Calculated properties

KNa<sub>2</sub>TlCl<sub>4</sub> (P2/m, No. 10) was studied in DFT (PBEsol), where its volume per atom equals 26.3 Å³ per atom.
Pb<sub>2</sub>Cd<sub>2</sub>S<sub>3</sub>Te (Pm, No. 6) (under uniaxial strain of +4.5% in the [010] direction, other dimensions fixed) was studied in r2SCAN meta-GGA (remark: without LO-TO splitting), where its ω<sub>max</sub>(Γ) equals 270 cm^-1.
LiScCuAl (F-43m, No. 216) (cell parameters taken from LiScAuAl) was studied in MS2, where its average DOS within approximately ±0.2 eV of the Fermi level equals 0.192 states/eV per atom and its average Fermi velocity equals 3.359 10⁵ m/s.
Within HSE06 hybrid DFT, K<sub>2</sub>Na<sub>2</sub>TiTe<sub>4</sub> (C222, No. 21) is found to have a calculated E<sub>g</sub> of 2.19 eV.
VCo<sub>3</sub>Ga<sub>4</sub> (P4/mmm, No. 123) was studied in DFT (PBEsol), where its incompressibility equals 189 GPa.
Ti3VC2Si2 (Pm) was studied in r²SCAN+D3(BJ), where its formation energy per atom equals -0.78 eV per atom.
Within MACE-MPA-0 (machine-learned potential), Li<sub>2</sub>BaTe<sub>2</sub> (I4/mmm, No. 139) is found to have a formation energy per atom of -1.32 eV per atom.
Within DD-RSH-CAM, Si<sub>3</sub>GeO<sub>8</sub> (P2, No. 3) is found to have a calculated E<sub>g</sub> of 8.44 eV.
Within GAM, YCd<sub>2</sub>AsO<sub>6</sub> (R3, No. 146) is found to have a m<sub>e</sub>* of 0.30 m₀.
CsK<sub>2</sub>BiF<sub>6</sub> (R3, No. 146) (at p = 3 GPa) was studied in CAM-B3LYP, where its calculated E<sub>g</sub> (direct) equals 9.230 eV.
Within DFT (PBEsol), La<sub>2</sub>CoSn (R3m, No. 160) is found to have a lowest optical phonon frequency at Γ (imaginary shown as negative) of 80.64 cm^-1.
Within Tersoff (force field), GeSi<sub>4</sub> (I-4m2, No. 119) (at p = 0.5 GPa) is found to have a volume per atom of 20.4 Å³ per atom.
Within DFT (PBEsol), In<sub>2</sub>Al<sub>2</sub>PSb<sub>3</sub> (P-4m2, No. 115) is found to have an incompressibility of 53 GPa.
Within DFT (PBEsol), Ba2LaNbO6 (C2/m) (-1% uniaxial strain along [010]) is found to have a volume per atom of 15.7 Å³ per atom. In experiments on unstrained Ba2LaNbO6 (C2/m), the volume is 16.10 Å³/atom (diffraction).
K2AlH5 (P4/mmm) was studied in r2SCAN meta-GGA, where its density ρ equals 1.485 g cm⁻³, its mean distance to the closest neighbouring atom equals 1.999 Å, its lattice parameter along the a axis equals 5.838 Å, its c-axis lattice parameter equals 3.616 Å and its avg. NN distance at the K site (10 neighbors) equals 2.795 Å.
SrMgSe<sub>4</sub> (I222, No. 23) was studied in r2SCAN meta-GGA, where its m<sub>e</sub>* equals 0.39 m₀.